Computed values

Nb₃VP₄ (P3m1), on the lattice of Hf3VP4 / PBEsol / calculated E_g: 0.00 eV
strontium indate (C2) / HSE06 / calculated E_g: 2.72 eV [experiment: SrIn2O4 (orthorhombic, Pnma): band gap = 3.8 eV (powder, UV-vis diffuse reflectance)]
In4NSb2As (Pm) / HSE06 / calculated E_g: 0.00 eV
RbSrH₂F (P4/mmm) / PBEsol / calculated E_g: 2.44 eV